## C6HF5O (space group Cc, monoclinic), uniaxially strained by -1% along [100]
r2SCAN+D3(BJ)-ATM results
m_e*: 0.65 m_e

## hcp copper
r²SCAN results
remark: without LO-TO splitting
highest optical phonon frequency at Γ: 255 cm-1

## Pb2RuTaO6 (space group P4/mmm)
r²SCAN results
volume: 13.0 Å^3/atom

## Pt2HfS2Se4 (space group P3m1, trigonal), pressure: 1.5 GPa
HSE12s results
calculated VBM–CBM gap: 0.38 eV

## wurtzite aluminum arsenide, uniaxially strained by +1% along [0001]
GGA-PBEsol results
remark: without LO-TO splitting
highest optical phonon frequency at Γ: 353 cm-1
observed: unstrained AlAs (zinc blende, F-43m): highest zone-centre phonon 363 cm⁻¹ (Raman)

## Al3FeMn2 (space group P4/mmm, tetragonal), +2% biaxial strain in (001), no Poisson relaxation
SOGGA results
magnetic moment per atom: 0.00 μ_B/atom

## TlKI2 (space group R-3m, rhombohedral)
LDA results
formation energy: -1.28 eV atom⁻¹

## C17H10FN3O2 (space group P-1, triclinic), pressure: 1.5 GPa
DD-r2SCANH results
calculated VBM–CBM gap: 3.98 eV

## Al2Ir2FeMnZr2 (space group P-4m2, tetragonal)
SCAN+rVV10 results
magnetic moment per atom: 0.54 μ_B/atom

## C8H26Al2N4 (space group P-1, triclinic), biaxial ε_∥ = +1%, (001) plane
rVV10 results
volume: 8.3 Å^3/atom

## Co3Ag7 (space group C2/m, monoclinic)
GGA-PBEsol results
formation energy: 0.19 eV atom⁻¹

## C7H5P (space group Pc, monoclinic), uniaxially strained by -0.5% along [010]
rVV10 results
m_e*: 2.19 m_e

## Sc3VRu4 (space group R-3m), +1.5% biaxial strain in the (0001) plane, other dimensions held
WC results
density of states N(E) averaged over approximately E_F ± 0.2 eV: 0.622 states/eV per atom

## GaZnCu2Te4 (space group I-4, tetragonal), uniaxially strained by +0.5% along [100]
r²SCAN results
density of states N(E) averaged over approximately E_F ± 0.2 eV: 0.445 states/eV per atom
E_strain: 0.140 meV atom⁻¹
longitudinal stress in uniaxial tension (+) or compression (−): 0.304 GPa

## Fe5V4Ge (space group P4/mmm, tetragonal)
PET-OMat-S (machine-learned potential) results
lowest zone-center optical phonon frequency (negative if imaginary): 72.46 cm-1

## MnPdNi5 (space group Imm2)
GGA-PBEsol results
volume: 11.4 Å^3/atom